DFT results

formula & symmetry & case & expt. & method & result \\
\hline
A-type Sc2O3 & - & - & Sc2O3 (Ia-3): cohesive energy = 7.07 eV per atom (heats of formation); Sc2O3 (body-centred cubic, Ia-3): density = 3.864 g/cm³ & r²SCAN & crystallographic density Dx 4.17 g/cm3; decomposition energy (negative if stable) 127 meV/atom; cohesive energy 7.05 eV atom⁻¹ \\
ThRuSi & P4/nmm, no. 129 & - & - & PBE & heat of formation -0.80 eV atom⁻¹ \\
(0001) PtAu surface & R-3m, no. 166 & - & - & RPBE & Ea(H2O(g) dissociative adsorption, RPBE) 1.02 eV; transition-state energy ETS for dissociative adsorption of H2O with the RPBE functional 1.02 eV; final-state energy EFS for H2O dissociation (adjacent fragments, RPBE) 0.89 eV \\
crystal of GaAs with magnesium doping of 10^18.3 per cm³, thermally annealed at 475 °C following 475 °C growth at anion share 0 under hydrogen at 10^−1 bar & - & - & - & VASP (PBEsol with hybrid band edges) & log₁₀ of the free-hole density nh in cm⁻³ 17.59; thermal ionisation energy of the acceptor 0.0203 eV; log10 of the number of compensating elementary charges per cm³ 17.76; chemical potential excess over saturation 0.276 eV \\
brucite Mg(OH)2 & P-3m1, no. 164 & - & formation enthalpy = -924.2 kJ/mol (298 K, crystalline) & r²SCAN & heat of formation -1.87 eV atom⁻¹ \\
Li2CdCl4 & Cmmm & - & - & an optimally tuned hybrid (PBE-based, with a spin-orbit correction) & excess of the minimum direct energy gap over Eg as predicted by the optimally tuned hybrid 0.04 eV \\
(0001) MgSnI4 surface & P-3m1, no. 164 & alternative termination & - & r²SCAN+rVV10 & γ_surf 0.11 J/m^2 \\
Sc2(HPO3)3 & P63/m, no. 176 & - & volume = 13.52 Å³/atom (293 K, diffraction) & r²SCAN & cell volume per atom 13.8 Å³ per atom \\
B2 RhAl & Pm-3m, no. 221 & - & - & r²SCAN & magnetic moment 0.00 Bohr magnetons per atom \\
BaCaSiS4 & Pnma, no. 62 & - & - & r²SCAN+U ΔSCF, scaled to measurement & est. lowest Eu(II) 4f-to-5d transition energy in absorption 2.79 eV \\
RbGeBr3 & Pna21 & - & - & r²SCAN & optical dielectric constant calculated with r2SCAN 4.06 \\
Ba4Bi3 & I-43d & - & volume = 41.94 Å³/atom (diffraction) & PBE & cell volume per atom 43.8 Å³ per atom \\
Zr3Si5/Si interface with 1/3 ML Ga in plane 1 and a doping concentration of 2.5 × 10²⁰ cm⁻³ & - & - & - & PBEsol interface lineup with HSE06 bulk band edges including spin-orbit coupling & electron Schottky barrier 0.342 eV \\
BiHgO2Cl & P21/m & - & - & HSE06 & calculated band-gap energy 3.12 eV \\
BaRu2Al9 & P6/mmm, no. 191 & - & - & r²SCAN & calculated band-gap energy 0.00 eV \\
α-alane (AlH3) & - & - & optical gap = 3.72 eV (powder, UV-vis diffuse reflectance absorption edge) & HSE06 & calculated direct gap Eg^dir 3.59 eV \\
NbOCl2F & P-421m & - & - & r²SCAN+rVV10 & magnetic moment 0.00 Bohr magnetons per atom \\
BaSrO2 & R-3m, no. 166 & - & - & r²SCAN & cell volume per atom 19.2 Å³ per atom \\
⅓ CH3 + ⅓ H + ⅓ OLi on diamond (111) & - & - & - & PBEsol & grafting energy (ΔE_graft) 0.919 eV per site \\
3R-NbS2 & - & - & NbS2 (phase not stated): band gap = 0 eV (a metal, no gap) & optB86b-vdW & calculated band-gap energy 0.00 eV \\
Ba2Pt2H & Pmmn, no. 59 & - & - & r²SCAN & crystallographic density Dx 8.21 g/cm3; decomposition energy (negative if stable) 29 meV/atom; cohesive energy 4.35 eV atom⁻¹; D(EF) 0.34 per eV per atom \\
(100) Ho3Ir surface & Pnma, no. 62 & - & - & r²SCAN & γ_surf 1.17 J/m^2 \\
BaCd2Sb2 & P-3m1 & - & - & r²SCAN+rVV10 & cell volume per atom 32.1 Å³ per atom \\
LaCu4Al & Cmmm, no. 65 & hydrogen interstitial defect (H_i) & - & r²SCAN & Eb of one added H atom 0.26 eV; ΔV on adding one H atom 1.3 Å^3; total magnetic moment of the cell with one extra H atom relative to the pristine cell 0.00 μB \\